Simulation summary

PBEsol predicts that Heusler VFe2Al has a volume of 11 Å³ per atom. HSE06 predicts that Ga5Sb2AsS3 (Pmm2) has a computed smallest direct gap of 0.987 eV. HSE06+BSE predicts that K4WO5 (I4) (+2% biaxial strain in the (110) plane) has a binding energy of the lowest direct exciton of 1.761 eV, an energy of the lowest bright exciton of 3.490 eV and a refractive index at 589 nm with excitons of 1.828. MVS predicts that CsClF6 (#148) (remark: doubtful) has a mean electron effective mass of 3.41 electron masses. HSE06 gives CsInMo2O8 (P-3m1) a volume of 21 Å³ per atom. PBEsol gives Mg3SSe2 (#156) a hole mass (harmonic mean over directions) of 0.771 m_e, a shear modulus (Hill average) of 15.40 GPa, a Young's modulus (Hill average) of 41.97 GPa, an elastic constant C11 of 73.83 GPa and an elastic constant C12 of 43.55 GPa. HSE06 predicts that BaPb5O6 (C2/m) has a mean electron effective mass of 0.31 electron masses. PBEsol predicts that CaSbAsO6 (P312) has a shear modulus (Hill average) of 59.10 GPa, a Young's modulus (Hill average) of 151.2 GPa, an elastic constant C11 of 272.4 GPa, an elastic constant C12 of 120.5 GPa and an elastic constant C13 of 56.45 GPa. SCAN predicts that ordered Zn0.8Hg0.2Se0.2Te0.8 (#1) ((001) biaxial strain, ε = +2.4%) has a computed band gap of 0.7 eV. rVV10 predicts that Pb4H6Cl10Si4 (#2) has a computed band gap of 1.9 eV. PBEsol predicts that NiSiP2 (#160) has a density of states within about 0.4 eV of the Fermi level of 0.393 states/eV per atom and an energy relative to the P-4m2 order of 28.90 meV/atom. LDA predicts that ordered GaP0.75As0.25 (#121) has a formation energy of -0.4 eV per atom. PBEsol gives an atomically thin sheet of ordered SnS0.5Se1.5 (remark: doubtful) an ionization potential of 6.1 eV. LDA predicts that NbCo2B4 (Immm) has a computed band gap of 0.0 eV. EV93 predicts that ordered In0.6Al0.4Sb0.4As0.6 (#44) has a hole mass (harmonic mean over directions) of 0.116 m_e. SevenNet-l3i5 (machine-learned potential) predicts that Yb2NiPdSb2 (P-4m2) has a formation energy of -0.8 eV per atom. MACE-MPA-0 (machine-learned potential) gives Si2ZrGeO8 (#121) an elastic constant C11 of 323.6 GPa, an elastic constant C12 of 167.6 GPa, an elastic constant C13 of 97.02 GPa, an elastic constant C33 of 57.75 GPa and an elastic constant C44 of 7.83 GPa. rVV10 predicts that C2H6N10O2 (P-1) has a volume of 9 Å³ per atom. Experimentally, C2H6N10O2 (P-1) has a volume of 8.73 Å³/atom (153 K, diffraction). PBEsol gives GeBi2Se2Te2 (#166) (at p = 4 GPa) a density of states within about 0.2 eV of the Fermi level of 0.403 states/eV per atom. r2SCAN predicts that MnGa2Al6 (#189) ([0001] axis strained uniaxially by -1%) has a lattice constant a of 7.128 Å, a lattice constant c of 3.128 Å, a density of 4.299 g/cm³, a mean distance to the nearest neighbour of 2.530 Å, a shortest distance from Ga to its first shell of neighbours of 2.667 Å and a longest distance from Ga to its first shell of neighbours of 2.771 Å. HSEsol predicts that ordered Mg0.5Cd0.25Hg0.25Se (#121) has a volume of 27 Å³ per atom. HSE12s gives Y5AgSe8 (I-4) (+3.38% shear strain between [001] and [100]) a computed band gap of 2.3 eV. r2SCAN gives Ru4CuAl5 (#123) ([100] axis strained uniaxially by +1.5%) a lattice constant c of 14.51 Å, a density of 7.524 g/cm³, a mean distance to the nearest neighbour of 2.560 Å, a shortest distance from Cu to its first shell of neighbours of 2.616 Å, a longest distance from Cu to its first shell of neighbours of 3.060 Å and a mean transverse strain of -0.472 %. r2SCAN predicts that RhRu6Pt (P-6m2) has a volume of 14 Å³ per atom.